Simulation summary

Experiment gives Si (Fd-3m) a smallest direct gap of 3.4 eV (diamond, approximate). At the TPSS level, diamond cubic Si [Fd-3m] shows a computed Eg^dir of 2.716 eV.

At the SCAN level, SiGe2C5 [I-42m] shows a ΔHf of 0.5 eV/atom.

At the SevenNet-l3i5 (machine-learned potential) level, MgHf2O5 [Cmcm] shows a volume of 13 Å3/atom.

According to r2SCAN, AlGaNP [No. 17] has a modulus of rigidity (Hill average) of 73.98 GPa, a polycrystalline Young's modulus (Hill) of 185.5 GPa, a highest phonon frequency at q = 0 for the cell used in the calculation of 558.6 cm-1, a ν (Hill average) of 0.254, a Vickers hardness predicted by an empirical model of 11.17 GPa and a longitudinal sound velocity vl (polycrystalline) of 7.596 km/s.

In the lab, CoB (Pnma) shows a volume of 7.86 Å³/atom (diffraction). According to PBEsol, CoB [No. 62] has a volume of 8 Å3/atom.

At the PBE level, Sn₄PbSeTe₄ [No. 107] shows a volume of 33 Å3/atom.

At the PET-OMAD-S (machine-learned potential) level, a TaTiSi₄(110) slab [No. 12] (film thickness 6.9 Å) shows a surface energy of 2.0 J/m^2.

According to PBEsol, Ta2Co [I4/mcm] has a DOS near EF (about ±0.4 eV) of 0.943 states/eV per atom.

According to PBEsol, CGeSi₄ [No. 44] has a volume of 17 Å3/atom.

At the LDA level, the (0001) surface of InCu3O2 [R-3m] (13.0 Å film) shows an E_vac − E_VBM of 4.7 eV.

At the PW91 level, the (010) surface of Pt2Mo-type VNi2 [Immm] (7.0 Å film) shows a DOS near EF (about ±0.2 eV) of 1.236 states/eV per atom.

In experiments on bulk FeCo (phase not stated), the band gap is 0 eV (metallic, no gap). At the PBE level, a FeCo(112̄0) slab [No. 166] (film thickness 5.0 Å) shows a computed bandgap energy of 0.0 eV.

At the PBE level, a cubic GaV₄S₈(001) slab (film thickness 9.8 Å) shows a mean nearest-neighbour (NN) spacing of 2.303 Å, a distance between the top and bottom atomic planes of the slab of 7.679 Å and a shortest nearest-neighbor distance of 2.222 Å.

According to MACE-MPA-0 (machine-learned potential), NiPdGe₂ [No. 11] has a lowest optical-branch frequency at the BZ center (negative for an imaginary mode) of 81.98 cm-1.

At the PW91 level, ZnKCsS₂O₆ [No. 160] shows an electron band mass of 0.54 m_0.

At the PET-OMat-S (machine-learned potential) level, the (101) surface of KInTe2 [I4/mcm] (8.5 Å film) shows a surface energy of 0.3 J/m^2.